PBEsol run on wurtzite CdS(10-10) surface (P63mc, No. 186), 10.7 Å film finished: ionization energy = 5.9 eV; vs experimental value: CdS (P63mc): ionisation energy = 7.26 eV (photoemission)
r²SCAN run on zinc-blende GaN (F-43m), C substituting for N, 1 in 16 finished: substitution energy = 3.6 eV